compound & space group & system & functional & remark & result & lab value \\
\hline
α-GeSe & - & - & r2SCAN0 & - & ε∞ 9.66 & - \\
Bi3O4Cl & C2/c, #15 & r²SCAN-relaxed geometry & an optimally tuned hybrid with spin-orbit coupling & - & theoretical bandgap 3.69 eV & optical gap = 2.79 eV (powder, indirect) \\
ZnTa2O6 & P42/mnm, #136 & - & LDA & - & ε∞ 5.69 & - \\
cubic Mg2Si & - & - & rev-vdW-DF2 & - & aggregate shear modulus 45.9 GPa; Young's modulus of a randomly oriented polycrystal 107 GPa; Poisson's ratio (polycrystalline average) 0.172; C11 116 GPa; C12 23.6 GPa; C13 23.6 GPa & shear modulus = 47.6 GPa (single crystal, isotropic average of measured single-crystal elastic constants), Young's modulus = 120 GPa (antifluorite), Poisson's ratio = 0.18, C11 = 121 GPa, C12 = 22 GPa \\
ErBiW2O9 & Pnma, #62 & - & BLYP & - & a-axis lattice constant 32.730 Å; b lattice parameter 5.764 Å; lattice parameter c 4.000 Å & a = 32.112, b = 5.64, c = 3.958 Å (293 K, diffraction, on the paper's own axes) \\
orthorhombic perovskite NdScO3 & - & - & rVV10 & - & C33 272 GPa; C44 84.7 GPa; C66 99.3 GPa & - \\
Zn3P2S8 & P-4n2, #118 & - & revPBE & - & E_f -0.42 eV atom⁻¹ & - \\
A15 Mo3Si & Pm-3n & - & AM05 & - & aggregate shear modulus 144 GPa; Young's modulus of a randomly oriented polycrystal 367 GPa; Poisson's ratio (polycrystalline average) 0.275; C11 514 GPa; C12 151 GPa; C13 151 GPa & Young's modulus = 295 GPa (A15), C11 = 505 GPa (single crystal, nanoindentation) \\
hcp Tm & - & - & r2SCAN+D4 & 4f moments left out & magnetic moment 0.59 μ_B/atom & saturation moment per atom = 7.14 μB (extrapolated to 0 K) \\
tetragonal KO2 & - & - & PET-OMat (a learned potential that was trained on PBE), at its own relaxed structure and not DFT's & - & E_f -0.86 eV atom⁻¹ & formation enthalpy = -284.51 kJ/mol (single crystal, 298.15 K, solution calorimetry) \\
L12-ordered Fe3Pt & - & - & HSE06+D3 & - & magnetic moment 2.44 μ_B/atom & saturation moment per atom = 2.24 μB (Cu3Au type, 0 K, ordered state) \\
Li2B4O7 & I41cd, #110 & - & LDA, Reuss's bound, as under hydrostatic pressure & - & incompressibility 38 GPa & - \\
mullite-type BiMn2O5 & - & - & PBEsol, Reuss's bound at 300 K, on the crystal relaxed again in that & - & incompressibility 140 GPa & bulk modulus = 138 GPa (synchrotron powder XRD in diamond anvil cell) \\
SrO2 & I4/mmm, #139 & - & r2SCAN+D4 & - & theoretical smallest direct band-gap energy Eg,dir 3.48 eV & - \\
NaB3O5 & P21/c & - & PET-OMat (a learned potential that was trained on PBE), at its own relaxed structure and not DFT's & - & E_f -2.40 eV atom⁻¹ & formation enthalpy = -2299.1 kJ/mol (monoclinic, 298 K) \\
brannerite-type MgV2O6 & C2/m, #12 & - & PBE+D3 & - & a-axis lattice constant 9.402 Å; b lattice parameter 3.432 Å; lattice parameter c 6.838 Å; beta 111.57 deg & a = 9.296, b = 3.5, c = 6.741 Å (monoclinic brannerite-type, powder XRD, on the paper's own axes) \\